Computed values

rutile-type osmium(IV) oxide, +3% biaxial strain in (001), no Poisson relaxation by PET-OMAD-S (machine-learned potential) (remark: without LO-TO splitting) => highest phonon wavenumber at q = 0 (without LO–TO splitting) 626 1/cm; vs observed: unstrained OsO2 (P42/mnm): highest zone-centre phonon 725 cm⁻¹ (single crystal, 295 K, Raman)
pyrite-type rhodium diselenide in Pa-3 by DFT-PBEsol (remark: without LO-TO splitting) => highest phonon wavenumber at q = 0 (without LO–TO splitting) 236 1/cm
hexagonal tungsten monocarbide by SevenNet-0 (machine-learned potential) (remark: without LO-TO splitting) => highest phonon wavenumber at q = 0 (without LO–TO splitting) 467 1/cm
CdHgSe2 in R3m by PET-OMAD-S (machine-learned potential) (remark: without LO-TO splitting) => highest phonon wavenumber at q = 0 (without LO–TO splitting) 180 1/cm
Zr2TaSbN4 in P-6m2 by MACE-MPA-0 (machine-learned potential) (remark: without LO-TO splitting) => highest phonon wavenumber at q = 0 (without LO–TO splitting) 641 1/cm
monocalcium silicate in R-3c by DFT-PBEsol (remark: without LO-TO splitting) => highest phonon wavenumber at q = 0 (without LO–TO splitting) 1066 1/cm
tantalum hafnium carbide TaHfC2 in P4/mmm by DFT-PBEsol (remark: without LO-TO splitting) => highest phonon wavenumber at q = 0 (without LO–TO splitting) 638 1/cm
nickel thallium sulfide Ni2TlS2 in I4/mmm by PET-OMAD-S (machine-learned potential) (remark: without LO-TO splitting) => highest phonon wavenumber at q = 0 (without LO–TO splitting) 307 1/cm
AlB2-type HfB2 in P6/mmm by DFT-PBEsol (remark: without LO-TO splitting) => highest phonon wavenumber at q = 0 (without LO–TO splitting) 823 1/cm
antifluorite dilithium telluride by DFT-PBE (remark: without LO-TO splitting) => highest phonon wavenumber at q = 0 (without LO–TO splitting) 295 1/cm
rock-salt lithium fluoride by DFT-PBEsol (remark: without LO-TO splitting) => highest phonon wavenumber at q = 0 (without LO–TO splitting) 315 1/cm; vs observed: highest zone-centre phonon 305.2 cm⁻¹
B3 beryllium telluride, under an applied pressure of 2 GPa by DFT (LDA) (remark: without LO-TO splitting) => highest phonon wavenumber at q = 0 (without LO–TO splitting) 507 1/cm; vs observed: BeTe (F-43m): highest zone-centre phonon 461 cm⁻¹ (film, Raman scattering)
calcium palladium arsenide CaPd2As2 in I4/mmm by DFT-PBEsol (remark: without LO-TO splitting) => highest phonon wavenumber at q = 0 (without LO–TO splitting) 251 1/cm
magnesium zinc oxide MgZn2O3 in I-4m2 by DFT-PBEsol (remark: without LO-TO splitting) => highest phonon wavenumber at q = 0 (without LO–TO splitting) 579 1/cm
LuBSe3 in R-3c by DFT (LDA) (remark: without LO-TO splitting) => highest phonon wavenumber at q = 0 (without LO–TO splitting) 740 1/cm
B1 lanthanum monophosphide, under an applied pressure of 6 GPa by DFT-PBEsol (remark: without LO-TO splitting) => highest phonon wavenumber at q = 0 (without LO–TO splitting) 197 1/cm
magnesium zinc oxide MgZnO2 in P-6m2, +2% [1-100] uniaxial strain by DFT-PBEsol (remark: without LO-TO splitting) => highest phonon wavenumber at q = 0 (without LO–TO splitting) 500 1/cm
Zr-Hf compound Zr3Hf in Pm-3m by DFT-r2SCAN (remark: without LO-TO splitting) => highest phonon wavenumber at q = 0 (without LO–TO splitting) 171 1/cm
caesium iodide in Fm-3m by DFT-PBEsol (remark: without LO-TO splitting) => highest phonon wavenumber at q = 0 (without LO–TO splitting) 62 1/cm; vs observed: CsI (Pm-3m): highest zone-centre phonon 63.71 cm⁻¹ (measured phonon dispersion)
CuAu-ordered GaAlAs2 in P-4m2, +1.2% biaxial strain in the (110) plane by DFT-PBEsol (remark: without LO-TO splitting) => highest phonon wavenumber at q = 0 (without LO–TO splitting) 363 1/cm
Ga3P2N in I-4m2 by DFT-PBEsol (remark: without LO-TO splitting) => highest phonon wavenumber at q = 0 (without LO–TO splitting) 475 1/cm
rock-salt lead monoselenide, -2% [001] uniaxial strain by DFT-PBEsol (remark: without LO-TO splitting) => highest phonon wavenumber at q = 0 (without LO–TO splitting) 78 1/cm; vs observed: unstrained PbSe (Fm-3m): zone-centre TO phonon 44 cm⁻¹ (300 K)
half-Heusler ScNiSb in F-43m, under an applied pressure of 2.5 GPa by DFT-PBEsol (remark: without LO-TO splitting) => highest phonon wavenumber at q = 0 (without LO–TO splitting) 257 1/cm
hafnium molybdenum titanium nitride HfMoTi2N4 in P4mm by SevenNet-0 (machine-learned potential) (remark: without LO-TO splitting) => highest phonon wavenumber at q = 0 (without LO–TO splitting) 556 1/cm
magnesium zinc selenide MgZn3Se4 in I-42m by PET-MAD-S 1.6 (machine-learned potential) (remark: without LO-TO splitting) => highest phonon wavenumber at q = 0 (without LO–TO splitting) 299 1/cm
tantalum ruthenium nitride TaRuN in P4/nmm by PET-OMAD-S (machine-learned potential) (remark: without LO-TO splitting) => highest phonon wavenumber at q = 0 (without LO–TO splitting) 588 1/cm
cesium hexaiodotellurate(IV) in Fm-3m, under an applied pressure of 2 GPa by DFT (LDA) (remark: without LO-TO splitting) => highest phonon wavenumber at q = 0 (without LO–TO splitting) 182 1/cm
D022 titanium trialuminide by DFT-PBEsol (remark: without LO-TO splitting) => highest phonon wavenumber at q = 0 (without LO–TO splitting) 351 1/cm
Ti-Mo compound TiMo2 in I4/mmm by PET-OMAD-S (machine-learned potential) (remark: without LO-TO splitting) => highest phonon wavenumber at q = 0 (without LO–TO splitting) 275 1/cm
rock-salt vanadium(IV) carbide in Fm-3m by vdW-DF-cx (remark: without LO-TO splitting) => highest phonon wavenumber at q = 0 (without LO–TO splitting) 569 1/cm
Ta2VN3 in P-6 by MACE-MPA-0 (machine-learned potential) (remark: without LO-TO splitting) => highest phonon wavenumber at q = 0 (without LO–TO splitting) 480 1/cm
Na-Au-Sn compound Na2AuSn in F-43m by PET-OMAD-S (machine-learned potential) (remark: without LO-TO splitting) => highest phonon wavenumber at q = 0 (without LO–TO splitting) 205 1/cm